YBr3 (R-3): calculated and measured properties

Lattice constant c: calculated: r2SCAN+D3(BJ) 19.13 Å; HSE06+D3 19.79 Å | experiment: 19.15 Å (BiI3 type)
Density: calculated: HSE06+D3 4.13 g/cm³; r2SCAN+D4 3.87 g/cm³; r2SCAN+D3(BJ) 3.934 g/cm³; r2SCAN+rVV10 3.99 g/cm³ | experiment: 3.95 g/cm³ (FeCl3 type)
Formation energy: calculated: HSE06+D3 -2.101 eV/atom; r2SCAN+rVV10 -2.132 eV/atom; rVV10 -2.192 eV/atom; BEEF-vdW -2.137 eV/atom; r2SCAN+D3(BJ) -2.369 eV/atom; r2SCAN+D4 -2.15 eV/atom; HSE06+D3(BJ) -2.333 eV/atom | experiment: -845.6 kJ/mol, or -2.191 eV/atom (formation enthalpy, 298 K, solution calorimetry in 4 N HX)